DFT results

* YAuAl (No. 62), neutral missing Al atom, aluminum chemical potential at its upper limit: r²SCAN formation energy 1.94 eV
* Bi24OsTe23Se24 (No. 8): r²SCAN+rVV10 (remark: the magnetic order is undecided) largest atomic moment 0.42 μB, magnetisation 0.00 T, size of the spin polarisation at Fermi level 14 %, lead of parallel spins over the best other order 1 meV per magnetic atom
* Lu3PbC2 (No. 194): r²SCAN formation energy -0.58 eV per atom
* MnFe4 (Fmmm), (013) surface: r²SCAN work function 3.83 eV
* rhombohedral BiAlO3: r²SCAN+rVV10 calculated band gap 3.35 eV
* Tl16Hg7WTe16 (No. 1): r²SCAN calculated band gap 0.57 eV
* SbAs3Se6 (No. 4): r²SCAN+rVV10 calculated least direct gap 1.62 eV
* icosahedral boron arsenide (B6As): HSE06 calculated least direct gap 3.55 eV, calculated band gap with spin-orbit coupling 3.40 eV [expt.: band gap 3.37 eV (294 K, photoluminescence); B6As (R-3m): smallest direct gap 3.46 eV (film, room-temperature spectroscopic ellipsometry)]
* K4HfSe4 (No. 137): HSE06 calculated least direct gap 3.68 eV
* Ti6N5 (No. 12): PBEsol mean surface energy of the equilibrium shape 1.727 J/m², share of the equilibrium shape on its main form of face 67 %, flatness of the equilibrium shape 1, elongation of the equilibrium shape 1.03, sphericity of the equilibrium shape 0.81, formation energy of a 5 nm particle -1.690 eV per atom
* ZrCu2Cd (No. 225): r²SCAN volume 16.0 Å³ per atom
* SrSCl (No. 71): G₀W₀@r²SCAN (with r²SCAN's spin-orbit coupling added) calculated least direct gap by G0W0 with spin-orbit coupling 4.69 eV, calculated excess of the least direct gap over the band gap by G0W0 with spin-orbit coupling 0.28 eV
* Ba3Fe3Ge2NbO14 (No. 150): HSE06 (remark: the magnetic order is undecided) net magnetic moment 0.22 μB per atom
* Sr3AlSbO7 (No. 107): HSE06 calculated band gap 2.86 eV
* wurtzite-stannite Cu2HgGeS4 (Pmn21): r²SCAN+rVV10 formation energy -0.38 eV per atom
* double perovskite Ca2CrTaO6: r²SCAN+U volume 11.5 Å³ per atom
* Cu3Au4In (No. 139), neutral missing Cu atom, copper chemical potential at its upper limit: r²SCAN formation energy 0.05 eV
* AgZn2InS4 (I-4): HSE06 with spin-orbit coupling calculated band gap 2.13 eV [expt.: Ag0.5In0.5ZnS2 (alloy): optical gap 1.95 eV (solid solution of ZnS and AgInS2)]
* La2Pd5Au12 (No. 166): r²SCAN formation energy -0.43 eV per atom
* Ca3Co16MnO32 (P1): r²SCAN+U volume 11.3 Å³ per atom
* Na3Sc2Pb3 (No. 193), (10-10)-oriented surface: r²SCAN surface energy 0.54 J/m²
* pyrochlore samarium dititanate: r²SCAN, of the electrons alone, at long wavelengths refractive index 2.344, birefringence 0.000
* perovskite lanthanum rhodium oxide: r²SCAN+rVV10 formation energy -2.45 eV per atom
* Tb3Ni2B2N3 (No. 139): r²SCAN volume 12.2 Å³ per atom
* CuC6O2NH4 (No. 14): r²SCAN+rVV10 volume 9.5 Å³ per atom
* Mn6ZnGaN2 (No. 225): r²SCAN bulk modulus 120 GPa
* EuZn5 (P6/mmm), (11-20) surface: r²SCAN+rVV10 surface energy 1.32 J/m²
* SrPbSiO4 (No. 19), neutral missing Si atom: r²SCAN change of the net moment by a vacancy 0.00 μB
* elemental magnesium (Mg) (No. 229): r²SCAN volume 22.5 Å³ per atom [expt.: Mg (P63/mmc): volume 23.79 Å³/atom (diffraction)]
* Au6Hg5 (P63/mcm), (11-20) surface: r²SCAN surface energy 0.62 J/m²
* Hf3Cu4Si4 (Immm): r²SCAN density 9.41 g/cm³, energy above competing phases 1 meV/atom, cohesive energy 5.41 eV/atom, states at Fermi level 0.39 per eV per atom
* BaGd2MgO5 (No. 71): r²SCAN net magnetic moment 0.00 μB per atom